{"compound": "CuIr", "space_group": "#221", "method": "RPBE", "volume [Å³/atom]": 14}
{"compound": "AgBiBr5Cs2I", "space_group": "#107", "system": "pressure: 6 GPa", "method": "GGA-PBEsol", "change in volume [%]": -14.19}
{"compound": "B3N2P", "space_group": "#8", "method": "rev-vdW-DF2", "hole mass (harmonic mean over directions) [m_e]": 0.405, "shear modulus (Hill average) [GPa]": 103.7, "Young's modulus (Hill average) [GPa]": 256.9, "Poisson's ratio (Hill average)": 0.238, "longitudinal speed of sound in a polycrystal [km/s]": 10.73}
{"compound": "CaSeTeZn", "space_group": "#160", "method": "PET-MAD-S 1.6 (machine-learned potential)", "remark": "without LO-TO splitting", "highest zone-center phonon [cm-1]": 212}
{"compound": "α-Ga2O3", "method": "GGA-PBE", "volume [Å³/atom]": 10, "observed": "Ga2O3 (C2/m): volume 10.44 Å³/atom (273 K, diffraction)"}
{"compound": "Na2TaNbO6", "space_group": "R3", "system": "+2% biaxial strain in the (0001) plane", "method": "DFT-LDA", "remark": "doubtful", "hole mass (harmonic mean over directions) [m_e]": 2.729}
{"compound": "Al3In2NP4", "space_group": "#160", "method": "GFN1-xTB (tight binding)", "volume [Å³/atom]": 22}
{"compound": "Cr2O2Se", "space_group": "#109", "system": "pressure: 4.5 GPa", "method": "r²SCAN", "density of states within about 0.2 eV of the Fermi level [states/eV per atom]": 0.267, "spin polarisation near the Fermi level [%]": 24.47, "largest spin moment on one atom [μB]": 2.590}
{"compound": "C3Sn", "space_group": "#115", "method": "GGA-PBEsol", "volume [Å³/atom]": 10}
{"compound": "BaSr2O3", "space_group": "P-3m1", "method": "r²SCAN", "volume [Å³/atom]": 19}
{"compound": "Ba2FeNbO6", "space_group": "P4/mmm", "system": "-3% biaxial strain in the (001) plane", "method": "GGA-PBEsol", "remark": "not the ground state", "volume [Å³/atom]": 13}
{"compound": "ScRuFe2O6", "space_group": "R3", "system": "+1.5% shear strain between [0001] and [11-20]", "method": "GGA-PBEsol", "largest spin moment on one atom [μB]": 3.507, "energy relative to the unstrained cell [meV/atom]": 0.264, "shear stress [GPa]": 0.629}
{"compound": "1H-AlCaSi", "system": "biaxially strained by +0.5% in the (0001) plane", "method": "r²SCAN", "lowest optical phonon at the zone centre (negative if imaginary) [cm⁻¹]": 119.3}
{"compound": "TiBiFe2O6", "space_group": "R3", "system": "at 6 GPa", "method": "HSE", "remark": "not the ground state", "magnetic moment [μB/atom]": 0.9}
{"compound": "AgO3Y", "space_group": "#185", "system": "pressure: 16 GPa", "method": "SCAN", "volume [Å³/atom]": 12}
{"compound": "Co3Rh", "space_group": "#65", "method": "GGA-PBE", "calculated band gap [eV]": 0.0}
{"compound": "MgNbO6Ta", "space_group": "#113", "method": "GGA-PBEsol", "electron effective mass [m_e]": 1.61}
{"compound": "Fe3MnNi4", "space_group": "#139", "system": "uniaxial strain ∥ [001]: +1.5%", "method": "GGA-PBE", "magnetic moment [μB/atom]": 1.6}
{"compound": "Ruddlesden-Popper Mo2O7Sr3", "space_group": "#139", "method": "WC", "density of states within about 0.4 eV of the Fermi level [states/eV per atom]": 0.370}
{"compound": "GaSe", "system": "2D slab", "method": "GGA-PBEsol", "ionization potential [eV]": 5.9}
{"compound": "S2Se2SnV", "space_group": "#156", "system": "biaxially strained by +2.25% in the (0001) plane", "method": "rev-vdW-DF2", "density of states within about 0.2 eV of the Fermi level [states/eV per atom]": 0.346, "spin polarisation near the Fermi level [%]": 78.45, "largest spin moment on one atom [μB]": 1.194}
{"compound": "ZrTiNb2N4", "space_group": "C2/m", "system": "+2% uniaxial strain along [100], other dimensions held", "method": "AM05", "calculated band gap [eV]": 0.0}
{"compound": "CdMnTe2", "space_group": "#8", "method": "HSE03", "largest spin moment on one atom [μB]": 4.417}
{"compound": "CuMo", "space_group": "#129", "method": "GGA-PBEsol", "lowest optical phonon at the zone centre (negative if imaginary) [cm⁻¹]": 74.38}